Computed values

When YZrSiO4(PO4) (space group #119) is calculated with r2SCAN meta-GGA, the modulus of rigidity is 89 GPa and the modulus of elasticity is 231 GPa. We ran r2SCAN meta-GGA on Cu2Mo2O5 (space group #14) (remark: the magnetic order is undecided) and found that its maximum magnetic moment on an individual atom is 0.36 μ_B, its magnetic polarization J is 0.05 T, its modulus of the electron spin polarization P(EF) is 31 % and its E(lowest non-FM order) − E(FM) is 0.0 meV per magnetic atom. We ran HSE06 hybrid DFT on Si4SO10 (space group #5) and found that its calculated direct gap Eg^dir is 5.27 eV. When TiAl3-type VPd3 is calculated with r2SCAN meta-GGA, the bulk modulus B is 185 GPa. In experiments on VPd3 (alloy, Fm-3m), the bulk modulus is 179.7 GPa (ultrasonic sound velocities at 10 MHz).